rev-vdW-DF2 gives CuS$_{2}$Br$_{6}$ (P-1, triclinic) an energy of formation of -0.09 eV/atom.

Boltzmann equation in PET-MAD, on a structure that the potential relaxed and DFT didn't predicts that chalcopyrite copper aluminum ditelluride (temperature: 300) has a mean lattice thermal conductivity at 300 K by the Boltzmann equation in a learned potential of 10.54 W/(m K), a lattice thermal conductivity in its best direction at 300 K by the Boltzmann equation in a learned potential of 10.73 W/(m K), a lattice thermal conductivity in its worst direction at 300 K by the Boltzmann equation in a learned potential of 10.16 W/(m K), a ratio of the best direction's lattice thermal conductivity to the worst's at 300 K by the Boltzmann equation in a learned potential of 1.06, a mean lattice thermal conductivity with one isotope of each element at 300 K by the Boltzmann equation in a learned potential of 10.77 W/(m K) and a mean width of the phonons, as a share of their frequency, at 300 K by the Boltzmann equation in a learned potential of 0.95 %. In experiments on it, the thermal conductivity is 5.6 W/(m K) (300 K, less the electrons' part).

G₀W₀@r²SCAN predicts that CaSn2As2 (R-3m) has a lifetime of electrons at 2 eV by G0W0 of 19.6 fs, an inelastic mean free path of electrons at 2 eV by G0W0 of 9.8 nm and an inelastic mean free path of electrons at 5 eV by G0W0 of 1.6 nm.

r2SCAN gives CoFe$_{6}$(11-23) surface (R-3m, rhombohedral) a surface energy of 2.74 J/m2.

r²SCAN+U predicts that Cu$_{5}$Na$_{2}$Ge$_{4}$O$_{14}$ (P-1, triclinic) has a volume of 12.8 Å³/atom.

r²SCAN+rVV10 predicts that the (11-20) surface of CdZn4Te5 (P3m1) has a surface energy of 0.36 J/m2.

r2SCAN predicts that Sc4SiTe3 (R-3m) has a bulk modulus of 67 GPa.

r2SCAN gives the (10-2) surface of Pb2OSe (P21/m) a surface energy of 0.15 J/m2.